Computed values

At the PBEsol level, 2H-AlP shows a volume of 20 Å^3/atom.
At the PBE level, N$_{2}$TaW (No. 156) (+3% (11$\bar{2}$0) biaxial strain) shows a volume of 13 Å^3/atom.
Measurements on CuAlS2 (I-42d) find a volume of 18.57 Å³/atom (diffraction). At the rev-vdW-DF2 level, CuAlS2 (Amm2) shows a volume of 17 Å^3/atom.
In the lab, GaInO3 (P63/mmc) shows a volume of 11.42 Å³/atom (diffraction). At the PBEsol level, GaInO$_{3}$ (No. 148) shows a volume of 11 Å^3/atom.
Measurements on F2Sr (Fm-3m) find a volume of 15.54 Å³/atom (diffraction). At the WC level, cubic F$_{2}$Sr shows a volume of 16 Å^3/atom.
According to PBE+D3(BJ), ordered In$_{0.75}$Ga$_{0.25}$Se (No. 156) (-3% (0001) biaxial strain) has a volume of 27 Å^3/atom.
At the PBEsol level, Ca3SiSe (Imma) shows a volume of 30 Å^3/atom.
According to PBE+U, NaLaTi2O6 (P4/mmm) has a volume of 12 Å^3/atom.
Experiment gives BaSi2 (P-3m1) a volume of 25.20 Å³/atom (diffraction). At the PET-OMAD-S (machine-learned potential) level, trigonal BaSi$_{2}$ (No. 164) shows a volume of 25 Å^3/atom.
According to PET-OMAD-S (machine-learned potential), Ca$_{3}$SSi (No. 156) (at 2 GPa) has a volume of 25 Å^3/atom.
According to PET-OMat-S (machine-learned potential), AgCu$_{2}$Ni (No. 123) has a volume of 13 Å^3/atom.
According to PBE, CaLi$_{3}$MnN$_{3}$ (No. 148) has a volume of 11 Å^3/atom.
According to PET-OMAD-S (machine-learned potential), ZrTiO4 (I-4m2) has a volume of 13 Å^3/atom.
According to LAK, PbSiSn$_{2}$ (No. 25) (-1.5% (001) biaxial strain) has a volume of 34 Å^3/atom.
According to PBEsol, Ga$_{2}$In$_{4}$LuY (No. 25) (+1% (001) biaxial strain) has a volume of 22 Å^3/atom.
In the lab, unstrained O6V2Zn (C2) shows a volume of 11.07 Å³/atom (diffraction). According to r²SCAN, brannerite-type O$_{6}$V$_{2}$Zn (uniaxial strain ∥ [010]: -3.6%) has a volume of 11 Å^3/atom.
At the PBEsol level, Al$_{3}$C$_{3}$In (No. 187) (uniaxial strain ∥ [1$\bar{1}$00]: +0.75%) shows a volume of 14 Å^3/atom.
At the MACE-MPA-0 (machine-learned potential) level, NiRuSi$_{2}$ (No. 4) (uniaxial strain ∥ [010]: +2%) shows a volume of 12 Å^3/atom.
According to rev-vdW-DF2, H$_{2}$InO$_{2}$Tl (No. 38) has a volume of 16 Å^3/atom.
According to PET-OMat-S (machine-learned potential), BiCu$_{2}$InSb$_{2}$ (No. 160) has a volume of 24 Å^3/atom.
At the PBEsol level, AgAlNa$_{4}$Sn$_{2}$ (No. 12) shows a volume of 26 Å^3/atom.
At the PET-OMat-S (machine-learned potential) level, AgSScTe (No. 1) shows a volume of 29 Å^3/atom.
At the AM05 level, ordered Ta$_{0.5}$Nb$_{0.5}$N (No. 25) (at 3 GPa) shows a volume of 11 Å^3/atom.
As measured, Se (P3221) has a volume of 27.26 Å³/atom (diffraction). At the PBE+D3(BJ) level, t-Se shows a volume of 24 Å^3/atom.
At the PBEsol level, HfVO4 (I-4m2) shows a volume of 12 Å^3/atom.
At the GFN1-xTB (tight binding) level, ordered WS$_{1.75}$Se$_{0.25}$ (No. 156) (uniaxial strain ∥ [1$\bar{1}$00]: +1.6%) shows a volume of 17 Å^3/atom.
At the PET-OMat-S (machine-learned potential) level, ordered MnS$_{0.5}$Te$_{0.5}$ (No. 6) (remark: doubtful: it relaxed to a cell whose proportions differ from the given one's by over 8%) shows a volume of 26 Å^3/atom.
As measured, OSn (P4/nmm) has a volume of 18.13 Å³/atom (296 K, diffraction). According to LDA, OSn (No. 216) has a volume of 19 Å^3/atom.
According to MS2, ordered Ga$_{0.25}$Al$_{0.75}$N (No. 215) (at 12 GPa) has a volume of 10 Å^3/atom.
At the r²SCAN level, BaHfNbO$_{6}$Sr (No. 216) shows a volume of 14 Å^3/atom.
According to PBEsol, O$_{3}$RuSb (No. 161) has a volume of 11 Å^3/atom.
At the PBEsol level, MgCu2-type Al$_{2}$Sr (No. 227) shows a volume of 23 Å^3/atom.